Computed values

At the GGA-PBEsol level, WVO5 (space group I4mm, No. 107) shows an average volume per atom of 16.5 A^3/atom.
According to GGA-PBEsol, GeSiO4 (space group I-4, No. 82) (-3% (001) biaxial strain) has an average volume per atom of 14.8 A^3/atom.
At the MACE-MPA-0 (machine-learned potential) level, NbMnSi2 (space group P2_1, No. 4) shows an arithmetic mean of the Voigt and Reuss shear moduli of 71.04 GPa and a Young's modulus (Voigt–Reuss–Hill average) of 183.7 GPa.
According to PET-OMat-S (machine-learned potential), hcp Ir (space group P6_3/mmc, No. 194) has a Debye temperature from elastic constants of 322.4 K. When Ir (Fm-3m) is measured, the Debye temperature is 420 K (calorimetric, limit T to 0 K).
According to r²SCAN, SnGeSb2Te5 (space group Cm, No. 8) (uniaxial [001] strain of +2%) has a length of lattice vector a of 14.05 Å, a unit-cell edge length b of 6.176 Å, a unit cell dimension c of 10.00 Å, a crystal density of 5.891 g/cm³, an average distance from each atom to its closest neighbor of 2.862 Å and a shortest center-to-vertex distance in the Te coordination polyhedron of 2.717 Å. In the lab, unstrained SnGeSb2Te5 (trigonal, P-3m1) shows a density of 6.46 g/cm³ (X-ray density).
At the GGA-PBEsol level, GeAs2S2Te2 (space group Cm, No. 8) shows a shortest center-to-vertex distance in the As coordination polyhedron of 2.210 Å.
According to PBE+U, MnCrY2O6 (space group P2_1/c, No. 14) has an average volume per atom of 11.5 A^3/atom.
According to r²SCAN, low cristobalite (SiO2) has a me* of 0.54 m_e. Measurements on SiO2 (amorphous) find an electron mass of 0.5 m_e (film, tunnelling effective mass, thermally grown thin oxide, Fowler-Nordheim tunnelling).
At the GGA-PBEsol level, SnHf3O8 (space group Amm2, No. 38) shows a directionally averaged hole effective mass (harmonic mean) of 1.462 m_e.
According to PBEsol0, ZnGeN2 (space group R3m, No. 160) (+1.6% biaxial strain parallel to (0001), zero out-of-plane strain) has a computed Eg (direct) of 0.969 eV. Experimentally, unstrained ZnGeN2 (Pna21) has a band gap of 3.2 eV.
According to GFN1-xTB (tight binding), wurtzite InN (space group P63mc) has an elastic constant C44 of 22.87 GPa, a Poisson's ratio from the Hill-averaged bulk and shear moduli of 0.335, an empirically estimated Vickers hardness of 4.315 GPa, a longitudinal acoustic velocity (polycrystalline average) of 4.326 km/s, a speed of sound (shear waves, polycrystal) of 2.157 km/s and a Debye temperature from elastic constants of 278.0 K. When it is measured, the Knoop hardness is 1140 kgf/mm², or 11.18 GPa (wurtzite) and the Debye temperature is 660 K (wurtzite, calorimetric, calorimetry). When InN (P63mc) is measured, the C44 is 55 GPa (film, grazing-incidence inelastic x-ray scattering).
At the rSCAN level, Ga2NAs (space group P3m1) (+2.4% biaxial strain in the (0001) plane) shows a computed E_gap of 0.00 eV.
At the PET-OMat-S (machine-learned potential) level, AlIn6As5Sb2 (space group Cm, No. 8) shows a bulk modulus B of 46 GPa.
According to GGA-PBEsol, CdCaO2 (space group Pmma, No. 51) (cell parameters taken from CaPbO2) (remark: doubtful) has an electronic density of states near the Fermi level (within about 0.4 eV) of 0.026 states/eV per atom.
At the r²SCAN level, GeSi3O8 (space group P3, No. 143) (-0.5% (0001) biaxial strain) shows an average volume per atom of 16.0 A^3/atom.
At the MACE-MPA-0 (machine-learned potential) level, InAgPdCu (space group F-43m, No. 216) shows a lowest ω_opt(Γ) (< 0 if imaginary) of 105.1 cm^-1.
According to GGA-PBE, Ti3SeS2 (space group P-6m2, No. 187) (uniaxial [0001] strain of -1%) (remark: doubtful) has an electronic density of states near the Fermi level (within about 0.2 eV) of 0.234 states/eV per atom.
According to GFN1-xTB (tight binding), B1 VC has an average volume per atom of 8.8 A^3/atom. Experiment gives it a volume of 9.14 Å³/atom (diffraction).
According to GGA-PBE, anti-Ruddlesden-Popper Ca4Sb2O (space group I4/mmm, No. 139) has a formation energy of -1.71 eV per atom.
According to PBE0@PBE, an atomically thin sheet of MoS2 (cell parameters taken from MoSe2) has an electron affinity (EA) of 4.17 eV.
At the GGA-PBE level, Si2GeO6 (space group C2) (-0.8% biaxial strain in the (010) plane) shows a length of lattice vector a of 8.735 Å, a unit-cell edge length b of 5.014 Å, a unit cell dimension c of 5.528 Å, a crystal density of 3.084 g/cm³, an average distance from each atom to its closest neighbor of 1.644 Å and a shortest center-to-vertex distance in the O coordination polyhedron of 1.627 Å.
According to GGA-PBE, Zr2Ge2TeO (space group P4mm) has a length of lattice vector a of 3.537 Å, a unit cell dimension c of 9.078 Å, a crystal density of 6.892 g/cm³ and an average distance from each atom to its closest neighbor of 2.636 Å.
According to rev-vdW-DF2, SnGeSSe (space group Pm) (-2% biaxial strain in the (001) plane) has an average volume per atom of 23.5 A^3/atom.
According to GGA-PBE, TaBiF8 (space group Cmmm, No. 65) has a me* of 1.08 m_e.
According to PBEsol+D3(BJ), Au3Cu5O4 (space group C2) (remark: doubtful: it includes the strain energy of another functional's geometry) has a formation energy of -0.06 eV per atom.
According to SevenNet-0 (machine-learned potential), Hf2InLiO6 (space group R3, No. 146) (remark: without LO-TO splitting) has a highest-frequency Γ mode without LO–TO splitting of 653 cm^-1.
According to GGA-PBEsol, an atomically thin sheet of As2O2ClBr has a computed E_gap of 2.81 eV.
According to GGA-PBEsol, Mn3LiKO6 (space group C2, No. 5) has an average volume per atom of 11.6 A^3/atom.
According to DFT-LDA, VBiTe4 (space group Pmn2_1, No. 31) (remark: doubtful: it includes the strain energy of another functional's geometry) has a formation energy of -0.14 eV per atom.
According to r²SCAN, Gd2SeP (space group R-3m) (+1.5% biaxial strain in the (0001) plane) has a mean carrier speed at the Fermi energy of 6.065 10⁵ m/s and a largest single-site spin moment (m_max) of 6.808 μ_B.
According to GGA-PBE, SnSiGe2 (space group C2/m, No. 12) (+2% biaxial strain parallel to (001), zero out-of-plane strain) has an average distance from each atom to its closest neighbor of 2.516 Å, a shortest center-to-vertex distance in the Ge coordination polyhedron of 2.439 Å and a d_max from Ge to its first coordination shell of 2.712 Å.
At the vdW-DF level, Ga2Zn4O7 (space group P6_3/mmc, No. 194) (uniaxial [11-20] strain of +1.5%) shows a directionally averaged hole effective mass (harmonic mean) of 1.306 m_e.